DFT results

formula  space group  observed  functional  cell volume per atom [Å³ per atom]
Mg2NiS4  Cmmm  -  PBEsol  18.3
RuSb2Sr  P4/nmm  -  r2SCAN  26.7
IrTa  I41/amd  IrTa (Pmma): volume = 15.47 Å³/atom (diffraction)  r2SCAN  15.9
CdSTe2Zn2  I-4m2  -  HSE06  27.6